Computed values

WMoS3Te (P3m1) was studied in PET-OMat-S+D3(BJ) (machine-learned potential), where its atomic volume equals 19.0 Å3/atom. In the lab, unstrained TiO2 (P42/mnm) shows a volume of 10.39 Å³/atom (diffraction). TiO2 (P3221) ((0001) in-plane biaxial strain of +0.8%) was studied in PBE+D2, where its atomic volume equals 19.9 Å3/atom. ZrTiS4 (P-3m1) was studied in r2SCAN meta-GGA, where its theoretical minimum direct band gap equals 0.568 eV. ScInGaAlN4 (P1) (P1 chemical order, 56% hetero-pairs) was studied in DFT (PBE), where its atomic volume equals 13.1 Å3/atom. YGa3Al2N6 (P3m1) was studied in PET-MAD-S 1.6 (machine-learned potential) (remark: without LO-TO splitting), where its highest phonon wavenumber at q = 0 (without LO–TO splitting) equals 840 cm-1. Within DFT (PBE), SiNb3C2N2 (P-6m2) is found to have an atomic volume of 10.6 Å3/atom. When InN (P63mc) is measured, the volume is 15.39 Å³/atom (diffraction). Within PBE+D3(BJ), cubic InN is found to have an atomic volume of 15.8 Å3/atom. Mo7CrN8 (P3m1) was studied in TPSS (remark: doubtful: the average over energy may be far from the value at the Fermi level itself, and can even change the other way), where its average DOS within approximately ±0.4 eV of the Fermi level equals 0.426 states/eV per atom. Within DFT (PBE), Co3Ni5B4 (Amm2) (-2% biaxial strain in the (001) plane) is found to have a net magnetic moment μ of 0.18 μ_B/atom. Within DFT (PBEsol), Zr2CN (R-3m) ((0001) in-plane biaxial strain of -1.5%) is found to have an average DOS within approximately ±0.2 eV of the Fermi level of 0.252 states/eV per atom, an average Fermi velocity of 8.115 10⁵ m/s, an E(ε) − E(0) of 9.352 meV atom⁻¹ and an average in-plane normal stress (+ tensile, − compressive) of -8.215 GPa. Within SevenNet-0 (machine-learned potential), PtNi7Ge7Si (Cm) ((001) in-plane biaxial strain of +1.6%, no out-of-plane cell relaxation) is found to have an E(ε) − E(0) of 5.723 meV atom⁻¹ and an average in-plane normal stress (+ tensile, − compressive) of 3.996 GPa. Within PBE+U, LaDyFe2O6 (Pmc21) (remark: 4f levels left out) is found to have a theoretical band gap on the k-point mesh, which may exceed the true gap (0 if below 0.1 eV) of 2.82 eV. Mg3ZnO4 (Imma) was studied in DFT (PBE), where its atomic volume equals 9.7 Å3/atom. Within revPBE, TlSrLaWO6 (F-43m) (on the lattice of KSrLaWO6) is found to have an electron band mass of 0.66 m0. Within GLLB-SC, InGa3P2As2 (Pmm2) ((001) in-plane biaxial strain of +1%, no out-of-plane cell relaxation) is found to have a harmonic average of the effective mass of holes over crystal directions of 0.154 m0. Sb4Ga4P5As3 (Cm) was studied in PET-OMat-S (machine-learned potential), where its frequency of the lowest Γ-point optical mode (negative values denote imaginary frequencies) equals 39.88 cm-1.